## TlCaI3 [R-3]
HSEsol results
calculated least direct gap: 4.02 eV
density: 4.79 g/cm³
energy above competing phases: 25 meV/atom

## orthorhombic SrNd2O4 [Pnma]
HSE06 results
remark: 4f levels left out
calculated least direct gap: 4.75 eV

## tetragonal LiSrBi [P4/nmm]
HSE06 results
calculated least direct gap: 1.19 eV

## orthorhombic CsNaZrS3 [Cmcm]
HSE06 results
calculated least direct gap: 2.80 eV

## trigonal NaLiCoS2 [P3m1]
r²SCAN+rVV10 results
calculated least direct gap: 1.21 eV

## open-framework elemental silicon (Si24)
HSE06 results
calculated least direct gap: 1.09 eV
measured: smallest direct gap 1.39 eV (powder, optical absorption edge)

## hexagonal ZrPCl [P63mc]
PBE results
calculated least direct gap: 2.12 eV

## orthorhombic NaH2(BH4) [Fdd2]
HSE06 results
calculated least direct gap: 7.83 eV
density: 0.76 g/cm³
energy above competing phases: 36 meV/atom

## triclinic Au3Mo4F32 [P-1]
r²SCAN+U results
calculated least direct gap: 0.94 eV

## orthorhombic Ba5Ti3O11 [Imm2]
HSE06 results
calculated least direct gap: 3.73 eV

## orthorhombic CsAg2PS4 [I222]
HSE06 results
calculated least direct gap: 2.55 eV

## CaBiO2I [Cmmm]
HSE06 results
calculated least direct gap: 4.04 eV

## trigonal Mn2VF6 [P-31m]
PBE results
calculated least direct gap: 0.81 eV

## tetragonal RbYTe4 [P4/nbm]
HSE06 results
calculated least direct gap: 1.58 eV

## tetragonal NaGa3P2S2 [P-4m2]
r²SCAN results
calculated least direct gap: 1.91 eV

## tetragonal Rb2LiAuI6 [I4/mmm]
HSE06 results
calculated least direct gap: 1.31 eV

## monoclinic Li4TiS4 [C2]
HSE06 results
calculated least direct gap: 3.62 eV

## tetragonal potassium tetrafluoroiodate(III) (KIF4) [I4/mcm]
PBE0 results
calculated least direct gap: 5.36 eV
density: 3.36 g/cm³
energy above competing phases: -23 meV/atom

## rhombohedral ScGaF6 [R-3], NM calculation
r²SCAN results
calculated least direct gap: 7.49 eV

## cubic CaCu3Ge4O12 [Im-3]
r²SCAN results
calculated least direct gap: 2.11 eV

## PaO2Cl [P63/mmc]
r²SCAN+rVV10 results
calculated least direct gap: 3.17 eV

## BeMnF4 [I41/a]
r²SCAN+U results
calculated least direct gap: 5.44 eV

## orthorhombic CoCl2·2H2O [Cmce]
r²SCAN results
calculated least direct gap: 1.77 eV

## cubic CdTe2 [Pa-3]
HSE06 results
calculated least direct gap: 1.39 eV